DFT results

- In4Al2N5P (space group Cm), Ga substituting for Al (site 2 of 2), 1 in 4: LDA (remark: doubtful: it includes the strain energy of another functional's geometry) ΔE_sub 1.49 eV
- Heusler Co2MnSi (space group Fm-3m, #225): PBEsol average volume per atom 10.7 Å3/atom [experiment: volume 11.09 Å³/atom (diffraction)]